Computed values

## Fe-Ni compound FeNi2 in I4/mmm
AM05 results
magnetic moment: 1.28 Bohr magnetons per atom
experimental value: FeNi2 (alloy, Fm-3m): saturation moment per atom = 1.444 μB (2 K, SQUID)

## Cu-Al compound Cu3Al2, (001) film, approximately 10 Å in thickness, {103}-oriented in the parent tetragonal frame, cobalt in place of the outermost aluminum
PBEsol results
magnetic moment: 0.23 Bohr magnetons per atom

## chromium(II) fluoride (CrF2) in P21/c, (0 0 1) facet, 7.1 Å thick film
PBEsol results
magnetic moment: 1.33 Bohr magnetons per atom

## Zr-Cr-Ru compound ZrCrRu2 in P4/mmm, (1 1 0) facet, 8.9 Å thick film
PBEsol results
magnetic moment: 0.47 Bohr magnetons per atom

## HfMnGe in P-62m
PBEsol results
magnetic moment: 0.69 Bohr magnetons per atom

## fct CoPt, (1 1 0) facet, 3.8 Å thick film
rVV10 results
magnetic moment: 1.27 Bohr magnetons per atom

## As2CrI2Mo, sheet
LDA results
remark: doubtful: the cells may differ in a second way, such as a distortion that only some of them made, so their differences needn't come from the stated change
magnetic moment: 0.42 Bohr magnetons per atom

## Co-Ag-Cu compound Co9Ag2Cu in Pm
r2SCAN results
magnetic moment: 1.36 Bohr magnetons per atom

## SrCo2As2 (strontium cobalt arsenide) in I4/mmm, (1 0 1) facet, 3.8 Å thick film
PBE results
magnetic moment: 0.40 Bohr magnetons per atom

## CrGeTe3 in R-3, sheet, 2 monolayers
PBE+rVV10L+U results
magnetic moment: 0.60 Bohr magnetons per atom

## Fe-Pt-Ni compound FePtNi in P3m1, (11-20) facet, 6.6 Å thick film
PBEsol results
magnetic moment: 1.31 Bohr magnetons per atom

## Fe-Co compound Fe2Co, (001) film, roughly 12 Å in thickness, corresponding to a {110} face of the cubic parent
PBEsol results
magnetic moment: 2.36 Bohr magnetons per atom